Bi2Fe4O9 (space group Pbam) by r2SCAN+rVV10 (remark: not the ground state) → max. atomic spin moment m_s 4.079 μ_B; vs experimental value: ordered moment = 3.52 μB (single crystal, for Fe, 15 K, single-crystal neutron diffraction)
Cr23C6 (space group Fm-3m), S substituting for C, 1 in 6 by PET-OMat-S (machine-learned potential) → energy of substitution 0.6 eV
Mg8Ag2In (space group Imm2), (010) slab, 14.2 Å thin film by HSE (remark: doubtful: it includes the strain energy of another functional's geometry) → surface energy 0.8 J/m2
Zr3C2Si (space group P63/mmc), Ge substituting for Si, 1 in 8 by r²SCAN → lattice parameter a 3.345 Å, unit cell dimension c 18.88 Å, mean dopant-site bond length (CN = 6) 2.872 Å, relative change in volume per atom 0.175 %